DFT results

Within r²SCAN, CaTiAsH in P4/nmm, No. 129 is found to have a formation energy of -0.93 eV per atom.
AgNiCl₄ in P2/m, No. 10 was studied in r²SCAN+rVV10, where its formation energy equals -0.82 eV per atom.
Within r²SCAN, FeCrS3 in Pnma is found to have a formation energy of -0.74 eV per atom.
LaTh₆Au₃ in P6₃mc, No. 186 was studied in r²SCAN, where its formation energy equals -0.40 eV per atom.
Ta₃VTe₂ in P4mm, No. 99 (without spin polarization) was studied in r²SCAN+rVV10, where its formation energy equals -0.20 eV per atom.
Within r²SCAN, BeSiN2 in Pmc21 is found to have a formation energy of -1.39 eV per atom.
ordered Rb₀.₅Na₀.₅O in Pnma, No. 62 was studied in r²SCAN, where its formation energy equals -1.12 eV per atom.
Within GGA-PBE, orthorhombic Sr2Si in Pnma is found to have a formation energy of -0.37 eV per atom. Experimentally, it has a formation enthalpy of -119.1 kJ/mol (powder, 298 K, Knudsen effusion mass spectrometry and weight loss).